First-principles data

Al1 Au1 La1 (No. 12) was studied in AM05 (remark: doubtful: it includes the strain energy of another functional's geometry), where its ΔH_f equals -0.60 eV per atom. Nb4 W1 (No. 87) (-0.75% (001) biaxial strain) was studied in r2SCAN, where its atomic volume equals 17.4 A^3/atom. Ir1 Ni1 Sr1 Zn1 (No. 160) was studied in PBEsol, where its elastic Debye temperature θ_D equals 244.5 K. Within MACE-MPA-0 (machine-learned potential), Sn2CuIn (P4/mmm) is found to have a frequency of the lowest Γ-point optical mode (negative values denote imaginary frequencies) of -62.70 cm⁻¹. Within SevenNet-0 (machine-learned potential), Ge2 Mo2 Ta1 Ti1 (No. 99) is found to have a ΔH_f of -0.43 eV per atom. Within r2SCAN, TaW (P4/nmm) is found to have an a-axis length of 3.211 Å, a unit cell dimension c of 6.555 Å, a crystal density of 17.92 g cm⁻³ and an average nearest-neighbour interatomic distance of 2.774 Å. Within r2SCAN, Mg1 O4 Ti2 (No. 227) (+2% uniaxial deformation along [001]) is found to have a frequency of the lowest Γ-point optical mode (negative values denote imaginary frequencies) of 181.3 cm⁻¹. Al3 Ba1 Zn2 (No. 191) was studied in PET-OMAD-S (machine-learned potential) (remark: without LO-TO splitting), where its highest phonon wavenumber at q = 0 (without LO–TO splitting) equals 292 cm⁻¹. Within r2SCAN, K1 Li1 Se1 (No. 62) is found to have an atomic volume of 24.1 A^3/atom. In the lab, K1 Li1 Se1 (P4/nmm) shows a volume of 24.62 Å³/atom (diffraction). Ba1 In2 Mg6 (No. 123) was studied in HSE06, where its atomic volume equals 26.9 A^3/atom. Within PBEsol, Cu1 Ga1 Zn1 (No. 189) is found to have an electronic density of states near the Fermi level (within about 0.2 eV) of 0.228 states/eV per atom, an arithmetic mean of the Voigt and Reuss shear moduli of 25.06 GPa, a Hill-averaged Young's modulus of 69.65 GPa, a C11 of 191.7 GPa, a C12 of 76.72 GPa and a C13 of 75.17 GPa. L10 PtMn (+1.6% uniaxial deformation along [001]) was studied in LDA (VWN), where its magnetization M equals 0.00 Bohr magnetons per atom. Within MACE-MPA-0 (machine-learned potential), Cr1 Zn3 Zr2 (No. 166) is found to have a bulk modulus B_0 of 93 GPa. Hf1 O6 Sn1 Ti1 (No. 149) was studied in r2SCAN, where its directionally averaged hole effective mass (harmonic mean) equals 1.250 m_0, its maximum zone-centre vibrational frequency of the computational cell equals 729.0 cm⁻¹ and its mixing enthalpy with respect to P-31m Ti2SnO6 and P-31m Hf2SnO6 equals 12.14 meV atom⁻¹. Within evGW@r2SCAN, Al2 As1 In2 N3 (No. 5) (cell parameters taken from In2Al2N3P) is found to have a calculated lowest direct band-gap energy E_dir of 0.943 eV. Cd1 Hg2 Mg1 Te4 (No. 82) was studied in CAM-B3LYP, where its atomic volume equals 35.0 A^3/atom.